Computed values

At the DFT (r2SCAN) level, lithium calcium silver arsenide (Li2CaAg2As2) (R-3m) (ε_[0001] = -0.75%, uniaxial) shows an average volume per atom of 18.7 Å^3/atom.
According to DFT-PBEsol, molybdenum tantalum selenide (MoTa2Se4) (C2/m) has an average volume per atom of 18.6 Å^3/atom.
According to DFT (r2SCAN), the Li-Cu compound Li8Cu (I4/mmm) has an average volume per atom of 17.7 Å^3/atom.
According to PET-MAD-S 1.6 (machine-learned potential), Ag3AsSe3 (R3c) (under biaxial strain of -0.75% in the (0001) plane) has an average volume per atom of 23.9 Å^3/atom. In experiments on unstrained Ag3AsSe3 (R3c), the volume is 23.06 Å³/atom (diffraction).
According to r2SCAN+rVV10, WTiS3Se (R3m) has an average volume per atom of 19.2 Å^3/atom.
At the DFT (r2SCAN) level, AgRhSe2 (R-3m) shows an average volume per atom of 19.4 Å^3/atom.
At the Stillinger-Weber (force field) level, CdZn7S5Se3 (P3m1) shows an average volume per atom of 21.6 Å^3/atom.
According to PET-OMat-S (machine-learned potential), WMo2Si3C6 (P3m1) has an average volume per atom of 11.6 Å^3/atom.